{"compound": "HfScAgSe2S2", "space_group": "No. 91", "method": "HSE06", "volume per atom [Å3/atom]": 23.5}
{"compound": "Ta7Nb2Pb2 intermetallic", "space_group": "No. 139", "method": "r2SCAN", "volume per atom [Å3/atom]": 20.4}
{"compound": "TiO2", "space_group": "Pbca", "method": "r2SCAN", "volume per atom [Å3/atom]": 9.6, "measured": "TiO2 (P42/mnm): volume 10.39 Å³/atom (diffraction)"}
{"compound": "Co3Cu5In16 intermetallic", "space_group": "No. 123", "method": "r2SCAN", "volume per atom [Å3/atom]": 20.3}
{"compound": "sodium mercury telluride Na6HgTe3", "space_group": "No. 129", "method": "r²SCAN+rVV10", "volume per atom [Å3/atom]": 29.7}
{"compound": "lithium zinc nitride Li13Zn11N12", "space_group": "No. 25", "method": "r2SCAN", "volume per atom [Å3/atom]": 9.5}
{"compound": "platinum titanium telluride PtTi4Te8", "space_group": "No. 156", "method": "r2SCAN", "volume per atom [Å3/atom]": 27.0}
{"compound": "TiMo2As2S2", "space_group": "P63/mmc", "method": "r2SCAN", "volume per atom [Å3/atom]": 17.7}
{"compound": "LiW3Si6", "space_group": "P4/nmm", "method": "r²SCAN+rVV10", "volume per atom [Å3/atom]": 13.7}
{"compound": "CsTi15B24Sb6", "space_group": "P-31m", "method": "r²SCAN+rVV10", "volume per atom [Å3/atom]": 12.8}
{"compound": "Al4Zn9Sb4Se9", "space_group": "No. 82", "method": "r2SCAN", "volume per atom [Å3/atom]": 24.8}
{"compound": "CsCl-type PdLu", "method": "r²SCAN+rVV10", "volume per atom [Å3/atom]": 19.6, "measured": "volume 19.91 Å³/atom (diffraction)"}
{"compound": "GeSi8C9", "space_group": "P63cm", "method": "r²SCAN+rVV10", "volume per atom [Å3/atom]": 10.5}
{"compound": "Ni9Si2As", "space_group": "Cmmm", "method": "r2SCAN", "volume per atom [Å3/atom]": 10.7}
{"compound": "barium magnesium copper silicide Ba2Mg4Cu6Si3", "space_group": "No. 166", "method": "r2SCAN", "volume per atom [Å3/atom]": 19.1}
{"compound": "monoclinic WO2", "method": "r²SCAN+U", "volume per atom [Å3/atom]": 11.3, "measured": "volume 11.09 Å³/atom (diffraction)"}
{"compound": "GeAs2Te4", "space_group": "R3m", "method": "rev-vdW-DF2", "volume per atom [Å3/atom]": 27.8}
{"compound": "IrBiSb", "space_group": "P21/c", "method": "r²SCAN+rVV10", "volume per atom [Å3/atom]": 23.4}
{"compound": "lanthanum titanium nitride La4Ti26N39", "space_group": "No. 1", "method": "r2SCAN", "volume per atom [Å3/atom]": 12.4}
{"compound": "Ga3TeS2", "space_group": "Cmcm", "method": "HSE06", "volume per atom [Å3/atom]": 27.9}
{"compound": "scandium nickel arsenide ScNiAs", "space_group": "No. 62", "method": "r²SCANh", "volume per atom [Å3/atom]": 15.1}
{"compound": "SrMn4P6O24", "space_group": "No. 148", "method": "r²SCAN+U", "volume per atom [Å3/atom]": 11.8}
{"compound": "Mg26NaSe26I", "space_group": "No. 216", "method": "HSEsol", "volume per atom [Å3/atom]": 26.4}
{"compound": "Al3O5H", "space_group": "No. 2", "method": "r2SCAN", "volume per atom [Å3/atom]": 8.1}
{"compound": "L21 GaTiCo2", "method": "r2SCAN", "volume per atom [Å3/atom]": 12.3, "measured": "volume 12.50 Å³/atom (diffraction)"}
{"compound": "Mg5ZnN4", "space_group": "Pmmn", "method": "HSE06", "volume per atom [Å3/atom]": 12.1}
{"compound": "LaScCCl2", "space_group": "P21/m", "method": "r2SCAN", "volume per atom [Å3/atom]": 22.6}
{"compound": "calcium hafnium germanide Ca2Hf3Ge4", "space_group": "No. 62", "method": "r2SCAN", "volume per atom [Å3/atom]": 21.1}
{"compound": "Ta2Pt intermetallic", "space_group": "No. 129", "method": "r2SCAN", "volume per atom [Å3/atom]": 17.1}
{"compound": "ordered SrSe0.5S0.5", "space_group": "No. 166", "method": "r2SCAN", "volume per atom [Å3/atom]": 29.2}
{"compound": "FeCoPd intermetallic", "space_group": "No. 99", "method": "r2SCAN", "volume per atom [Å3/atom]": 12.7}
{"compound": "Pd2Hg2Al intermetallic", "space_group": "No. 139", "method": "r2SCAN", "volume per atom [Å3/atom]": 17.4}